We ran r²SCAN on CoDySi2 [Cmcm, No. 63] and found that its atomic volume is 16.0 Å3/atom. Experimentally, CoDySi2 (Cmcm) has a volume of 15.94 Å³/atom (diffraction).
We ran r²SCAN+rVV10 on RhAgBaCl6 [P312, No. 149] and found that its atomic volume is 27.2 Å3/atom.
When AgCaSbTe3 [P21/m, No. 11] is calculated with r²SCAN+rVV10, the atomic volume is 29.9 Å3/atom.
When Ni3CoCa2As4 [P-4m2, No. 115] is calculated with r²SCAN, the atomic volume is 16.2 Å3/atom.
When Al2Y4La [R-3m, No. 166] is calculated with r²SCAN, the atomic volume is 28.5 Å3/atom.
When ZnNi4Sc3 [R-3m, No. 166] is calculated with r²SCAN, the atomic volume is 14.5 Å3/atom.
When TlCu2OsCl8 [P-1] is calculated with r²SCAN+rVV10, the atomic volume is 24.2 Å3/atom.
We ran r²SCAN on NiCe3Si3 [Imm2, No. 44] and found that its atomic volume is 22.0 Å3/atom.
When Al2Ni3Y [P6/mmm, No. 191] is calculated with r²SCAN, the atomic volume is 14.7 Å3/atom.
We ran r²SCAN on GaSc5S4 [I4/m, No. 87] and found that its atomic volume is 18.4 Å3/atom.
We ran r²SCAN+rVV10 on NpCuTl2Cl8 [P2/m, No. 10] and found that its atomic volume is 28.9 Å3/atom.
When ZnBiRbF6 [P-31c, No. 163] is calculated with r²SCAN, the atomic volume is 19.1 Å3/atom.
When Rb3Ca2SnCl9 [P-3m1] is calculated with r²SCAN+rVV10, the atomic volume is 31.5 Å3/atom.
We ran r²SCAN on Ho2Au2Sn [P42/mnm] and found that its atomic volume is 22.8 Å3/atom.
When Zr4AlC2Bi [P-6m2, No. 187] is calculated with r²SCAN, the atomic volume is 18.1 Å3/atom.
When Cs2VBr5 [I4mm] is calculated with r²SCAN+U+rVV10, the atomic volume is 38.0 Å3/atom.
We ran r²SCAN on Pu2CaF7 [R-3m, No. 166] and found that its atomic volume is 16.1 Å3/atom.
We ran r²SCAN on Zn3Au2Ba2 [C2/m, No. 12] and found that its atomic volume is 24.9 Å3/atom.
When Fe2AgSr2N3 [C2/c, No. 15] is calculated with r²SCAN, the atomic volume is 16.1 Å3/atom.
When LuBi3O4Cl4 [Amm2] is calculated with r²SCAN+rVV10, the atomic volume is 18.2 Å3/atom.
When V5Ga2Ge [I4/mcm] is calculated with r²SCAN, the atomic volume is 14.1 Å3/atom.
We ran r²SCAN on Ag4Mg [Immm, No. 71] and found that its atomic volume is 17.5 Å3/atom.
We ran r²SCAN on AlAg2KF6 [R-3, No. 148] and found that its atomic volume is 14.3 Å3/atom.
We ran r²SCAN on Ga2In4Ag [Cc, No. 9] and found that its atomic volume is 23.9 Å3/atom.